DFT results

- ScAlC (Cmcm): DFT (r2SCAN) heat of formation -0.6 eV per atom
- Be₂ScC₂ (P3̄m1, no. 164): DFT (r2SCAN) theoretical density 3.17 g/cm^3, formation energy ΔEcp relative to the most competing phases 111 meV per atom, atomization energy per atom 5.71 eV per atom, DOS at the Fermi level 0.35 per eV per atom
- HgLiCsS₂ (I4̄m2, no. 119): G₀W₀@r2SCAN (with r2SCAN's spin-orbit coupling added) smallest direct bandgap in single-shot GW (G₀W₀) with spin–orbit effects 2.70 eV, theoretical ΔEg (direct minus fundamental, SOC-corrected G0W0) 0.00 eV
- Na₂CN₂ (C2/m, no. 12): hybrid DFT (HSE06) theoretical band gap 4.7 eV
- Bi4O7 (P-1): DFT (r2SCAN) high-frequency dielectric constant ε∞ 6.16
- AuLi₇K₂ (Amm2, no. 38): DFT (r2SCAN) fraction of incident solar radiation absorbed by a flat surface 16 %, plasmonic FOM (−Re ε/Im ε) at 555 nm 3.87, R at 555 nm 86 %, T_vis (daylight, 10 nm thick film) 72 %, difference in reflectivity between polarization directions at a wavelength of 555 nm 9 points
- PdIrLu₂ (Fm3̄m, no. 225): DFT-PBEsol atomic volume 19 Å3/atom
- CoSbTe (Pmn21): DFT (r2SCAN) fraction of incident solar radiation absorbed by a flat surface 49 %, plasmonic FOM (−Re ε/Im ε) at 532 nm 0.00, R at 532 nm 52 %, T_vis (daylight, 10 nm thick film) 16 %
- Pd₃Na₈As (R3m, no. 160): DFT (r2SCAN) width of the photon-energy range with indefinite permittivity 0.00 eV, chroma C* 1, lightness in CIE L*a*b* colour space 81, color coordinate a* 0.00, color coordinate b* 1, plasma energy (minimum over polarisation directions) 2.06 eV
- defect chalcopyrite Ga₂CdTe₄ (I4̄, no. 82): an optimally tuned hybrid (PBE-based, with a spin-orbit correction) theoretical direct–fundamental bandgap difference (optimally tuned hybrid functional) 0.00 eV
- Li5AgAs2 (P-4m2): the Wannier-Mott model (on r2SCAN's masses and permittivity) exciton Bohr radius (Wannier-Mott model) 47.3 angstrom, Wannier–Mott exciton Rydberg energy Ry* 0.015 eV
- ordered Sr₀.₅Ca₀.₅CuO₂ (P4/mmm, no. 123): DFT (r2SCAN) spectral width of the transparent region above the lowest plasmon frequency 0.00 eV, width of the photon-energy range with indefinite permittivity 1.64 eV, chroma C* 22, lightness in CIE L*a*b* colour space 53, color coordinate a* 21, color coordinate b* 8
- La₂GeF₂ (P3̄m1, no. 164): DFT (r2SCAN) theoretical density 5.74 g/cm^3, formation energy ΔEcp relative to the most competing phases 72 meV per atom, atomization energy per atom 5.48 eV per atom
- Cu2ZnI6 (P2): hybrid DFT (HSE06) theoretical band gap 0.0 eV
- Ca2SbI (R-3m): r2SCAN+rVV10 atomic volume 34 Å3/atom
- Rh₂Ca (Fd3̄m, no. 227): PBEsol with the coupling to phonons γ 25.04 mJ/(mol K²)
- Pt₃Li₅Sb₃ (I4̄m2, no. 119): r2SCAN, for the best-conducting or the mean polarisation lowest plasmon energy ħω_p (highest-conductivity or averaged polarization) 2.47 eV
- NbTi₆Zr (R3m, no. 160): DFT (r2SCAN) electron velocity at the Fermi level 2.42 10⁵ m/s
- PdSbTe (P2₁3, no. 198): DFT (r2SCAN) net magnetization 0.0 μ_B/atom
- TiOCl (Pmmn): DFT (r2SCAN) atomic volume 18 Å3/atom; vs expt.: volume 17.06 Å³/atom (diffraction)
- half-Heusler TiIrSb (F-43m): r2SCAN+rVV10 static relative permittivity 24
- GaSrI₅ (I4̄, no. 82): hybrid DFT (HSE06) heat of formation -1.1 eV per atom
- gamma-MgH₂ (Pbcn, no. 60): DFT (r2SCAN) high-frequency dielectric constant ε∞ 3.71, frequency of the softest optical mode at the Brillouin-zone center 191 1/cm, ω_max(Γ) with LO–TO splitting 1500 1/cm, mean infrared-active phonon frequency 597 1/cm
- Zn₂KAs₂ (I4/mmm, no. 139): DFT-PBEsol atomic volume 22 Å3/atom
- ZnTe₄Cl₄ (I4̄, no. 82): hybrid DFT (HSE06) theoretical band gap 1.2 eV
- Cu₂Ca₃LiAs₃ (Amm2, no. 38): DFT (r2SCAN) theoretical density 4.56 g/cm^3, formation energy ΔEcp relative to the most competing phases 70 meV per atom, atomization energy per atom 3.66 eV per atom
- RbHg(CO3)F (P-6): DFT (r2SCAN) theoretical density 5.41 g/cm^3, formation energy ΔEcp relative to the most competing phases -57 meV per atom, atomization energy per atom 4.21 eV per atom
- MoHgO₄ (C2/c, no. 15): r2SCAN+D4 theoretical density 7.35 g/cm^3, formation energy ΔEcp relative to the most competing phases -66 meV per atom
- TlLiSe (P4/nmm, no. 129): hybrid DFT (HSE06) theoretical min. direct gap 1.30 eV, theoretical density 6.41 g/cm^3, formation energy ΔEcp relative to the most competing phases 33 meV per atom
- Rh₂O₃(II): hybrid DFT (HSE06) theoretical min. direct gap 2.54 eV; vs expt.: Rh2O3 (III, Pbca): band gap 1.2 eV
- ReTaTi₂ (F4̄3m, no. 216): DFT (r2SCAN) atomic volume 16 Å3/atom
- AlTa₂C MAX phase: DFT (r2SCAN) fraction of incident solar radiation absorbed by a flat surface 47 %, plasmonic FOM (−Re ε/Im ε) at 633 nm 0.00, R at 633 nm 48 %, T_vis (daylight, 10 nm thick film) 30 %, difference in reflectivity between polarization directions at a wavelength of 633 nm 3 points